At the r2SCAN meta-GGA level, PuAgBa2O6 (I4/m) (remark: has imaginary modes; without LO-TO splitting) shows a maximum zone-center phonon frequency (no LO-TO splitting) of 642 cm⁻¹.

At the r2SCAN meta-GGA level, IrK4O4 (C2/m) (remark: without LO-TO splitting) shows a maximum zone-center phonon frequency (no LO-TO splitting) of 715 cm⁻¹.

At the r2SCAN meta-GGA level, MoLi4O5 (P-1) (remark: without LO-TO splitting) shows a maximum zone-center phonon frequency (no LO-TO splitting) of 822 cm⁻¹.

According to r2SCAN meta-GGA, WYN3 (C2/c) (remark: without LO-TO splitting) has a maximum zone-center phonon frequency (no LO-TO splitting) of 1047 cm⁻¹.

According to r2SCAN meta-GGA, Al3Pd2Sm (P6/mmm) (remark: without LO-TO splitting) has a maximum zone-center phonon frequency (no LO-TO splitting) of 436 cm⁻¹.

According to r2SCAN+rVV10, WO(P2O7) (C2/m) (remark: without LO-TO splitting) has a maximum zone-center phonon frequency (no LO-TO splitting) of 1309 cm⁻¹.

According to r2SCAN meta-GGA, KVO3 (Pbcm) (remark: without LO-TO splitting) has a maximum zone-center phonon frequency (no LO-TO splitting) of 1001 cm⁻¹.

According to r2SCAN+rVV10, Ga(NH3)F3 (Aem2) (remark: has imaginary modes; without LO-TO splitting) has a maximum zone-center phonon frequency (no LO-TO splitting) of 3458 cm⁻¹.

At the r2SCAN+U+rVV10 level, NiSb2F12 (P-1) (remark: without LO-TO splitting) shows a maximum zone-center phonon frequency (no LO-TO splitting) of 708 cm⁻¹.

According to r2SCAN meta-GGA, Mg2Ag2TeO6 (C2/m) (remark: without LO-TO splitting) has a maximum zone-center phonon frequency (no LO-TO splitting) of 685 cm⁻¹.

According to r2SCAN+U, IrMnBa2O6 (Fm-3m) (remark: without LO-TO splitting) has a maximum zone-center phonon frequency (no LO-TO splitting) of 665 cm⁻¹.

At the r2SCAN meta-GGA level, rhombohedral perovskite AlLaO3 (remark: without LO-TO splitting) shows a maximum zone-center phonon frequency (no LO-TO splitting) of 767 cm⁻¹.

According to r2SCAN+U, KVS2O8 (R-3) (remark: without LO-TO splitting) has a maximum zone-center phonon frequency (no LO-TO splitting) of 1284 cm⁻¹.

In experiments on Mn3Si2Te6 (P-31c), the highest zone-centre phonon is 486.7 cm⁻¹ (trigonal P-31c, single crystal, 100 K, polarised Raman). At the r2SCAN+rVV10 level, Mn3Si2Te6 (P-31c) (remark: without LO-TO splitting) shows a maximum zone-center phonon frequency (no LO-TO splitting) of 481 cm⁻¹.

According to r2SCAN meta-GGA, YSb3O9 (Cmcm) (remark: without LO-TO splitting) has a maximum zone-center phonon frequency (no LO-TO splitting) of 929 cm⁻¹.

According to r2SCAN+rVV10, ordered Mg0.25Cd0.5Zn0.25Se (I-4) (remark: without LO-TO splitting) has a maximum zone-center phonon frequency (no LO-TO splitting) of 296 cm⁻¹.